DFT results

Compound; Symmetry; System; Functional; Remark; Result; measured
hexagonal GeSe; -; -; r²SCAN+D4; -; ΔEf -0.2 eV per atom; GeSe (Pnma): formation enthalpy -50.3 kJ/mol, or -0.261 eV/atom (298.15 K, fluorine combustion calorimetry)
tetragonal Co2NiBe5; I4/mmm; -; DFT-r2SCAN; -; ΔEf -0.3 eV per atom; -
monoclinic LaBeN2; C2/m; -; DFT-r2SCAN; -; calculated direct band gap 0.20 eV; -
orthorhombic ordered K0.5Na0.5ZnP; Pmma; -; r²SCAN+rVV10; -; "theoretical density 3.22 g/cm³; formation energy with respect to competing phases 22 meV/atom; cohesive energy (E_coh) 2.62 eV per atom"; -
tetragonal Cd2SiS4; I-4; -; DFT-r2SCAN; -; "theoretical density 3.89 g/cm³; formation energy with respect to competing phases 22 meV/atom; cohesive energy (E_coh) 3.44 eV per atom"; -
tetragonal La5AcIn2; I4/mmm; -; anisotropic Eliashberg theory in PBEsol; -; anisotropic Eliashberg Tc 9.6 K; -
orthorhombic CHAsO; Pmn2_1; -; DFT-r2SCAN; -; mean atomic volume 11 Å^3/atom; -
tetragonal K2BaNb2O7; I4/mmm; -; DFT-r2SCAN; without LO-TO splitting; highest phonon wavenumber at q = 0 (without LO–TO splitting) 822 cm⁻¹; -
EuNbN2; R-3m; -; DFT-r2SCAN; -; net magnetic moment μ 0.0 Bohr magnetons per atom; -
post-perovskite NaZnF3; -; -; DFT-r2SCAN; -; "dimensionless Fröhlich parameter α (electrons) 3.92; Fröhlich polaron binding energy for electrons 203.7 meV; mean LO-phonon energy ELO 49 meV; ε∞ (polaron model input) 2.19; static relative permittivity εs entering the polaron model 7.6"; -
tetragonal NaPbSeBr; P4/nmm; gap: HSE06, wavelength: 589, thickness: 500; r²SCAN with independent particles and HSE06's gap, where absorption reaches 1 per μm; -; E(α = 1 μm⁻¹) 1.56 eV; -
Y3AsS2; Immm; wavelength: 633, thickness: 200; PBEsol, for the best-conducting or the mean polarisation; -; energy of the first plasmon for the polarisation of highest conductivity or averaged over polarisations 1.91 eV; -
Ta2Te; P4/nmm; -; DFT-PBEsol; -; line resistivity at 8 nm linewidth and 300 K (square cross-section) 138.9 uOhm cm; -
RuOsIrBe; P4mm; -; the RPA on formation and cohesion (on PBEsol's orbitals); -; RPA formation energy -0.17 eV per atom; -
monoclinic BiB3O6; P2/c; -; DFT-r2SCAN; -; mean atomic volume 11 Å^3/atom; BiB3O6 (C2): volume 11.13 Å³/atom (diffraction)
cubic Na3AlF6; Fm-3m; -; r²SCAN, of the electrons alone, at long wavelengths; -; "optical anisotropy Δn 0.000; refraction index 1.350"; "Na3AlF6 (P21/c): refractive index 1.35 (at 5000 nm); Na3AlF6 (cryolite, monoclinic, P21/c): size of the birefringence 0.001 (at 589 nm, maximum birefringence)"